{"formula": "PdTeSe", "sg": "P3m1", "xc": "DFT (PBEsol)", "volume [Å³ per atom]": 21.4}
{"formula": "Ba₂SrZr₃O₉", "sg": "P6₃/mmc", "xc": "DFT (PBEsol)", "volume [Å³ per atom]": 15.0}
{"formula": "Ti₄AlGe", "sg": "I422", "xc": "DFT (PBEsol)", "volume [Å³ per atom]": 16.1}
{"formula": "Zn₂GeSeS₃", "sg": "Cm", "xc": "r2SCAN meta-GGA", "volume [Å³ per atom]": 22.1}
{"formula": "Mg2Sn3S3Se2", "sg": "R-3m", "xc": "optB88-vdW", "volume [Å³ per atom]": 23.4}
{"formula": "LuTaS₄", "sg": "C2/c", "xc": "HSE06 hybrid DFT", "volume [Å³ per atom]": 21.0}
{"formula": "ScIrCoGa", "sg": "F4̄3m", "xc": "LAK", "volume [Å³ per atom]": 14.7}
{"formula": "VRh", "sg": "P2/m", "xc": "HSE06 hybrid DFT", "volume [Å³ per atom]": 13.2, "expt.": "VRh (P4/mmm): volume 13.58 Å³/atom (diffraction)"}
{"formula": "zinc blende beryllium sulfide", "xc": "HSE06 hybrid DFT", "volume [Å³ per atom]": 14.3}
{"formula": "Y₂CN₂O₂", "sg": "P6₃/mmc", "xc": "PET-OMat-S (machine-learned potential)", "volume [Å³ per atom]": 14.1}
{"formula": "orthorhombic-I hafnium oxide", "xc": "MACE-MPA-0 (machine-learned potential)", "volume [Å³ per atom]": 11.2, "expt.": "volume 11.04 Å³/atom (diffraction)"}
{"formula": "TaSn₂", "sg": "I4/mcm", "xc": "vdW-DF3-opt2", "volume [Å³ per atom]": 22.2, "expt.": "TaSn2 (Fddd): volume 22.04 Å³/atom (diffraction)"}
{"formula": "MgHg₄SeTe₄", "sg": "Imm2", "xc": "r2SCAN meta-GGA", "volume [Å³ per atom]": 33.7}
{"formula": "LaTi₂In₃", "sg": "P4/mmm", "xc": "PET-OMat-S (machine-learned potential)", "volume [Å³ per atom]": 23.2}
{"formula": "SeS2", "sg": "P1", "xc": "r2SCAN+D3(BJ)", "volume [Å³ per atom]": 27.6}
{"formula": "KTaO3", "sg": "Pm-3m", "xc": "PET-OMat-S (machine-learned potential)", "volume [Å³ per atom]": 13.1, "expt.": "volume 12.69 Å³/atom (298 K, diffraction)"}